Calculated properties

1. Ba$_2$Ti$_2$Fe$_2$As$_4$O (I4/mmm, #139): DFT-PBEsol density of states N(E) averaged over approximately E$_F$ ± 0.4 eV 0.659 states/eV per atom
2. Zn$_2$PBr, two-dimensional structure, uniaxially strained by +1.5% along a shortest lattice vector: PBEsol+D3 energy relative to the unstrained structure 1.304 meV atom⁻¹, in-plane uniaxial stress (+ tensile, − compressive) 0.818 N/m
3. Cd$_4$Hg$_2$SSe$_5$ (P3m1, #156): HSE06+D3(BJ) calculated E$_g$ (direct) 0.716 eV
4. In2GaAlS6 (P-6m2): DFT-PBE ΔH$_f$ -0.59 eV/atom
5. K$_3$Au$_3$Sb$_2$ (R$\bar{3}$m, #166): RPBE calculated band gap 1.15 eV
6. YGa$_2$AlN$_4$ (Pm, #6), +1.6% biaxial strain parallel to (001), zero out-of-plane strain: DFT (LDA) calculated band gap 1.23 eV
7. PdPtNi$_2$ (Cmmm, #65): MACE-MPA-0 (machine-learned potential) softest optical mode frequency at q = 0 (negative if unstable) 50.40 cm⁻¹
8. fcc Au: optB86b-vdW C44 32.01 GPa, ν$_{VRH}$ 0.436, longitudinal sound speed in the polycrystalline material 3.168 km/s, transverse wave speed c$_T$ in a polycrystalline solid 1.069 km/s, elastic-constant Debye temperature T$_D$ 139.5 K; vs experiment: C44 42.4 GPa (cubic, single crystal, 298 K, adiabatic), Poisson's ratio 0.42 (hard drawn), longitudinal speed of sound 3.355 km/s (cubic, 0 K), transverse speed of sound 1200 m/s (293 K, hard drawn), Debye temperature 165 K (compiled low-temperature limit)